Simulation summary

With PET-MAD-S 1.6 (machine-learned potential), we obtain for LiSrP (P6_3/mmc, No. 194) a V/N of 22 A^3/atom.
With vdW-DF-C09, we obtain for post-perovskite calcium iridate a computed VBM–CBM gap of 0.0 eV. In the lab, it shows a band gap of 0.34 eV (post-perovskite, resistivity).
Calculations on CaPd2NiGa4 (R-3m, No. 166) with vdW-DF2 yield a D(E) averaged from about 0.4 eV below to about 0.4 eV above EF of 0.389 states/eV per atom.
With HSE06, we obtain for SrBi2ZrO6 (R3, No. 146) a computed largest gap near EF of 4.323 eV and a computed E_LUMO − E_HOMO of 4.323 eV.